Calculated properties

Formula & Space group & System & experiment & Theory & Result \\
\hline
rhombohedral Mg2Pb2SnS5 & R3m, rhombohedral & P = 3 GPa & - & optB86b-vdW & calculated direct band gap 0.763 eV \\
PdMgF6 & R-3 & on the lattice of PdZnF6 & - & DD-RSH-CAM & calculated direct band gap 7.805 eV \\
cubic Y2Si2O7 (YPS) & Fd-3m, cubic & - & - & HSE06 hybrid DFT & calculated direct band gap 6.879 eV \\
orthorhombic ordered Sn0.25Ge0.75O2 & Immm, orthorhombic & - & - & MS-PBEl & calculated direct band gap 1.483 eV \\
Cs2PbZnF6 & Fm-3m & on the lattice of Rb2PbZnF6 & - & DFT (PBEsol) & calculated direct band gap 4.884 eV \\
AlRhF6 & R-3 & - & - & rev-vdW-DF2 & calculated direct band gap 1.843 eV \\
cubic Mg2PbO4 & Fd-3m, cubic & - & - & HSE06 hybrid DFT & calculated direct band gap 2.256 eV; directionally averaged hole effective mass (harmonic mean) 0.664 mₑ; G_VRH 59.68 GPa; Young's modulus (Voigt–Reuss–Hill average) 157.3 GPa; stiffness matrix element C11 183.8 GPa; stiffness matrix element C12 123.9 GPa \\
BaO & F-43m & - & BaO (NaCl type, Fm-3m): smallest direct gap 3.98 eV (single crystal, 2 K, direct gap at X point) & HSE06 hybrid DFT & calculated direct band gap 4.873 eV \\
monoclinic Na2CaHfTe4 & P2/m, monoclinic & - & - & HISS+SOC & calculated direct band gap 0.933 eV; directionally averaged hole effective mass (harmonic mean) 0.301 mₑ \\
rhombohedral ordered Mg0.5Cd0.5O & R3m, rhombohedral & P = 4 GPa & - & HSE06 hybrid DFT & calculated direct band gap 2.206 eV \\
rhombohedral WSSe & R3m, rhombohedral & P = 2 GPa & WSSe (alloy, P63/mmc): optical gap 1.77 eV (1 layer, micro-photoluminescence peak) & DD-RSH-CAM & calculated direct band gap 2.258 eV \\
InGaN2 & I-42d & +1% biaxial strain in the (001) plane, other dimensions held & In0.5Ga0.5N (alloy, wurtzite, P63mc): band gap 1.75 eV (film, 295 K, optical absorption) & DFT-LDA & calculated direct band gap 0.322 eV \\
CaBiS2Br & C2/m & +3% biaxial strain in the (010) plane, other dimensions held & - & TASK & calculated direct band gap 3.020 eV \\
monoclinic InAl3SbAs3 & Pm, monoclinic & same cell size and shape as InGa3SbAs3 & - & DFT (PBEsol) & calculated direct band gap 0.639 eV \\
trigonal SrMgS2O8 & P-3m1, trigonal & - & - & MS-B86bl & calculated direct band gap 6.382 eV \\
orthorhombic SrSn4Se2S3 & Immm, orthorhombic & - & - & HSE06 hybrid DFT & calculated direct band gap 0.550 eV \\